DFT results

Within DFT-LDA, trigonal CuBSe2 in P3m1 is found to have a volume of 16.6 Å³ per atom.
Within PET-MAD-S 1.6 (machine-learned potential), tetragonal ordered Hf0.75Zr0.25O2 in P-4m2 is found to have a volume of 11.2 Å³ per atom.
In the lab, LaHg (Pm-3m) shows a volume of 28.25 Å³/atom (diffraction). CsCl-type LaHg in Pm-3m was studied in GGA-PBE, where its volume equals 30.3 Å³ per atom.
Within Stillinger-Weber (force field), Cd5S2Se2Te in I-4m2 is found to have a volume of 27.6 Å³ per atom.